DFT results

Q: What does r2SCAN give for Ba6Sn2PbGe3 (C2, No. 5)?
A: The average volume per atom is 37.0 Å^3/atom.

Q: What does LDA give for GaBNAs (P-6m2, No. 187) (+1% biaxial strain parallel to (0001))?
A: The average volume per atom is 15.8 Å^3/atom.

Task: estimate the MACE-MPA-0+D3(BJ) (machine-learned potential) result for MgCd2WO6 (R3, No. 146).
Answer: average volume per atom 11.9 Å^3/atom

Q: What does PET-OMat-S+D3(BJ) (machine-learned potential) give for Hg2AsI2 (P-1)?
A: The average volume per atom is 33.1 Å^3/atom.

Q: What does PBEsol+D3(BJ) give for CsNaHgSe2 (I-4m2, No. 119)?
A: The average volume per atom is 27.7 Å^3/atom.

Q: What does SCAN+rVV10 give for RbTlS2 (P-6m2)?
A: The average volume per atom is 31.2 Å^3/atom.

Task: estimate the PET-OMat-S (machine-learned potential) result for Hg3STe2 (P3m1, No. 156).
Answer: average volume per atom 33.6 Å^3/atom

Q: What does HSE06 give for W4Si3Ge5 (Imm2) (at 5 GPa)?
A: The average volume per atom is 14.0 Å^3/atom.

Task: estimate the r2SCAN result for AgPbSeF (P4/nmm) (-1% biaxial strain in the (001) plane).
Answer: average volume per atom 20.1 Å^3/atom

Task: estimate the r2SCAN result for CdCu2O3 (Pmmn, No. 59).
Answer: average volume per atom 11.8 Å^3/atom

Q: What does MS-PBEl give for PtPN (P2_13, No. 198)?
A: The average volume per atom is 12.2 Å^3/atom.

Q: What does r2SCAN give for V3Mo5 (Im-3m, No. 229)?
A: The average volume per atom is 14.7 Å^3/atom.

Task: estimate the HSE12 result for GeSiC (Imm2) (+3% uniaxial strain along [100]).
Answer: average volume per atom 14.4 Å^3/atom

Task: estimate the MS0 result for A15 Nb3In.
Answer: average volume per atom 18.5 Å^3/atom
In the lab, Nb3In (Pm-3n) shows a volume of 18.64 Å³/atom (diffraction).

Q: What does PBEsol give for InGeI2Br (Cm, No. 8)?
A: The average volume per atom is 34.2 Å^3/atom.

Task: estimate the EAM (force field) result for Pt5Ag (Cmmm, No. 65).
Answer: average volume per atom 15.1 Å^3/atom